DFT results

## RhSeF [C2/m]
r2SCAN+rVV10 results
volume per atom: 16.7 Å³ per atom

## HfO2: monoclinic HfO2 with 1 O and 3 H added, in charge state −1, structure a6416d
Our DFT code (PBEsol) results
energy relative to the initial configuration: -1.51 eV

## monoclinic OsSrO<sub>5</sub> [P2<sub>1</sub>/c]
hybrid DFT (HSE06) results
calculated minimum direct energy gap: 2.65 eV

## CuI, doped with 10^15 cm⁻³ Li, grown at 200 °C with anion share 0.8
HSE (33% exact exchange) defect energies in mass action results
log₁₀ of the hole density in cm⁻³: 20.06
supersaturation of the dopant: -0.492 eV

## NiAs-type nickel monoantimonide, (10-10) surface plane, no spin
DFT-PBE results
work function: 4.53 eV

## rhombohedral BaNa<sub>4</sub>O<sub>3</sub> [R-3]
DFT (r2SCAN) results
volumetric mass density: 3.62 g cm⁻³
atomization energy per atom: 3.51 eV atom⁻¹

## tetragonal AlBa<sub>2</sub>KTe<sub>4</sub> [I-42m]
r2SCAN+rVV10 results
volumetric mass density: 4.94 g cm⁻³
decomposition energy ΔE<sub>d</sub> (compound minus competing phases): 67 meV per atom
atomization energy per atom: 3.86 eV atom⁻¹

## Si: silicon with 1 C and 1 Si added, in charge state +2, structure 9797e8
Our DFT code (PBEsol) results
energy relative to the initial configuration: -0.34 eV

## Cu<sub>2</sub>O:Na ([Na] = 10^17 cm⁻³, growth temperature 450 °C, anion share 0)
VASP (PBEsol) results
remark: an upper limit
log10 of the compensating charge concentration in cm⁻³: 12

## TbMgNi [Cmcm]
DFT-PBEsol results
formation energy per atom: -0.32 eV atom⁻¹

## monoclinic TiZrSe<sub>4</sub> [P2/m]
optB86b-vdW results
volume per atom: 23.3 Å³ per atom
experiment: volume 23.13 Å³/atom (diffraction)

## trigonal Mg<sub>2</sub>SrN<sub>2</sub> [P-3m1], start: r²SCAN
G0W0@r2SCAN results
minimum direct band gap E<sub>g</sub> (G0W0 on r2SCAN): 3.35 eV
difference between the direct and fundamental band gaps (G0W0 from r2SCAN): 0.00 eV

## ZnO, doped with 10^20.4 cm⁻³ Li, grown at 1300 °C with anion share 1 and 10^0 bar of hydrogen, annealed at 800 °C
HSE (33% exact exchange) defect energies in mass-action equations results
remark: hydrogen from H2 or its compound with the anion, whichever gives it the lower chemical potential
Fermi energy at 300 K: 0.525 eV
log10 of the compensating charge concentration in cm⁻³: 19.61
log₁₀ of the solute saturation concentration in cm⁻³: 20.74
supersaturation of the dopant: -0.0613 eV

## GaSe, doped with 10^17 cm⁻³ Cd, grown at 750 °C with anion share 1
HSE06 defect and phase energies in mass action results
log₁₀ of the solute saturation concentration in cm⁻³: 16.74
supersaturation of the dopant: 0.0967 eV

## NiSi<sub>2</sub>/Si (type A, 1/3 Sb in plane 0, doping 3 × 10²⁰ cm⁻³)
Our DFT code (LDA) results
n-type SBH: 0.0262 eV
interfacial separation energy: 2.34 J/m^2
depth of E<sub>F</sub> in the slab's own bands: 0.00 eV
log10 of the p-type contact resistance-area product: -8.61 Ω cm²

## Mg2ScAlO5 [P63/mmc]
DFT (r2SCAN) results
ion-clamped dielectric constant (r²SCAN): 3.25

## LiPbF3 [Pm-3m]
DFT (r2SCAN) results
volume per atom: 11.6 Å³ per atom

## tetragonal Pt<sub>2</sub>Y<sub>2</sub>Gd<sub>3</sub>Sb [I-42m]
DFT (r2SCAN) results
volumetric mass density: 9.24 g cm⁻³
decomposition energy ΔE<sub>d</sub> (compound minus competing phases): 17 meV per atom
atomization energy per atom: 5.33 eV atom⁻¹
total DOS at the Fermi energy: 0.84 per eV per atom

## rhombohedral BeLiN [R-3m]
DFT (r2SCAN) results
volumetric mass density: 2.35 g cm⁻³
atomization energy per atom: 4.36 eV atom⁻¹

## trigonal Ni<sub>3</sub>As<sub>2</sub>S<sub>2</sub> [P-3m1], (0001) surface plane, no spin
DFT (r2SCAN) results
surface energy σ: 0.09 J/m^2

## GaAs, doped with 10^18.5 cm⁻³ Zn, grown at 750 °C with anion share 0.5 and 10^−1 bar of hydrogen, annealed at 450 °C
HSE (33% exact exchange) defect and phase energies with PBEsol corrections in mass action results
supersaturation of the dopant: -0.557 eV

## K2PbO2 [P-1]
DFT (r2SCAN) results
magnetic moment per atom: 0.00 μ_B/atom

## fcc elemental lead
DFT-PBE results
volumetric mass density: 10.74 g cm⁻³
decomposition energy ΔE<sub>d</sub> (compound minus competing phases): -2 meV per atom
atomization energy per atom: 2.95 eV atom⁻¹
total DOS at the Fermi energy: 0.54 per eV per atom
experiment: density 11.34 g/cm³ (at STP), cohesive energy 2.04 eV per atom (0 K)

## LaRuSi [P4/nmm], (001) surface
RPBE results
nitrogen adsorption energy calculated with the RPBE functional: -0.96 eV
oxygen adsorption energy calculated with the RPBE functional: -1.60 eV
DFT-RPBE ΔΔE_ads(N − O): 0.64 eV